First-principles data

vdW-DF gives wurtzite MgO (P63mc) (+3% biaxial strain in the (11-20) plane) an elastic strain energy of 12.39 meV atom⁻¹ and a mean biaxial stress (tension positive) of 5.338 GPa.
r2SCAN gives orthorhombic strontium tin oxide (Imma) an average volume per atom of 13.3 Å3/atom. Experimentally, SrSnO3 (Pnma) has a volume of 13.07 Å³/atom (diffraction).
PBE+D3(BJ) predicts that trigonal Pt$_{3}$SSe$_{5}$ (P3m1) has an E$_{form}$ of -0.38 eV atom⁻¹.
PBE gives tetragonal La$_{2}$TlAlO$_{6}$ (P4/mmm) a calculated density of 7.394 g/cm³, a mean NN distance of 2.115 Å, a cell length a of 4.093 Å, a c lattice constant of 8.114 Å and a ⟨d⟩ from the Tl site to its 6 NNs of 2.120 Å.